- Ta-Al compound Ta3Al5 in P4/mmm, no. 123: DFT-PBE compression modulus 141 GPa
- SnCP2H5I3 in Amm2, no. 38: DFT-r2SCAN mean atomic volume 26 Å³/atom
- Cs5RbF6 (cesium rubidium fluoride) in P-3m1, no. 164: SevenNet-0 (machine-learned potential) Hill-averaged shear modulus G_H 10.50 GPa, Young's modulus (Voigt–Reuss–Hill average) 26.47 GPa, c11 31.95 GPa, c12 11.17 GPa, c13 12.36 GPa, c33 29.84 GPa
- NbZrTi2Si4 in Pm: PW91 electronic density of states near the Fermi level (within about 0.2 eV) 0.454 states/eV per atom
- NiSi2 (nickel silicide) in Fm-3m, no. 225: DFT-PBE a 5.443 Å, mass density 4.731 g/cm^3, average nearest-neighbor distance 2.357 Å, minimum distance from Ni to any other atom 2.357 Å [expt.: a = 5.41 Å (C1 (CaF2 type)), density = 4.84 g/cm³ (C1 (CaF2 type))]
- CoAl2 in Cmmm: DFT-PBE electronic density of states near the Fermi level (within about 0.2 eV) 0.408 states/eV per atom
- HfNbP2 (hafnium niobium phosphide) in P-3m1, no. 164, P-3m1 chemical order, 25% hetero-pairs: DFT-PBE electronic density of states near the Fermi level (within about 0.4 eV) 0.464 states/eV per atom
- L12 Pt3Ag: WC+SOC average Fermi velocity 3.756 10⁵ m/s
- GeO2 in P4_12_12, no. 92, at a pressure of 4 GPa: DFT-PBEsol (remark: doubtful) a 4.658 Å, cell parameter along the c axis 6.955 Å, average nearest-neighbor distance 1.752 Å, mean distance between the germanium site and the 4 closest atoms 1.754 Å [expt.: GeO2 (α-cristobalite type, P41212) at ambient pressure: a = 4.99, c = 7.06 Å]
- NbReSSe3 in P3m1: PBE+D3(BJ) mass density 7.719 g/cm^3, average nearest-neighbor distance 2.510 Å, a 3.351 Å, cell parameter along the c axis 12.13 Å, mean distance between the niobium site and the 6 closest atoms 2.579 Å
- A-type Sm2O3: DFT-PBEsol mean atomic volume 14 Å³/atom [expt.: Sm2O3 (C2/m): volume = 14.97 Å³/atom (diffraction)]
- Hf2TiCN2 in Imm2: PET-OMat-S (machine-learned potential) Hill-averaged shear modulus G_H 156.9 GPa, Young's modulus (Voigt–Reuss–Hill average) 388.0 GPa, Poisson's ratio (Hill) 0.236, speed of sound (longitudinal, polycrystalline) 6.469 km/s, transverse sound velocity v_t of the polycrystalline aggregate 3.800 km/s, θ_D^el 558.4 K
- MgCdZn2Te4 (magnesium cadmium zinc telluride) in Pm, no. 6, -0.75% (001) biaxial strain: PET-OMAD-S+D3(BJ) (machine-learned potential) mean atomic volume 29 Å³/atom
- Ge6STe5 in P1, no. 1: HSE06@PBE computed minimum direct band gap 0.837 eV
- Al4NP2As in Amm2, no. 38, at a pressure of 8 GPa: DFT-PBEsol a 3.570 Å, unit cell dimension b 7.326 Å, cell parameter along the c axis 10.23 Å, mass density 3.214 g/cm^3, average nearest-neighbor distance 2.108 Å
- Ru2SnSi in P-6m2: revTPSS (remark: doubtful: it includes the strain energy of another functional's geometry) E_f 0.0 eV per atom
- WSeTe, sheet: DFT-PBE E_f -0.3 eV per atom
- Mg4SSeTe2 in Pm, no. 6: DFT-PBE (remark: doubtful) reciprocal of the direction-averaged inverse hole effective mass 0.441 m_0
- K5AuO2I2 in Pbam, no. 55: WC mean atomic volume 27 Å³/atom [expt.: volume = 27.84 Å³/atom (diffraction)]
- Mg3Si2GeAs6 in P31m, no. 157: DFT-r2SCAN mass density 3.698 g/cm^3, average nearest-neighbor distance 2.389 Å, a 7.034 Å, cell parameter along the c axis 6.824 Å, average first-shell bond length around the As site 2.522 Å
- CdZrO3 (cadmium zirconium oxide) in R3c, no. 161, -0.5% (10-10) biaxial strain: AM05 conduction-band effective mass 0.42 m_0
- MgI2, sheet: DFT-r2SCAN electron affinity 2.4 eV
- Hf3Zr2CN4 in Immm, +3.6% biaxial strain in the (001) plane: vdW-DF-C09 electronic density of states near the Fermi level (within about 0.2 eV) 0.285 states/eV per atom
- ZrTe2 (zirconium telluride), 2D sheet, under an in-plane biaxial strain of +3%: DFT-r2SCAN electron affinity 4.9 eV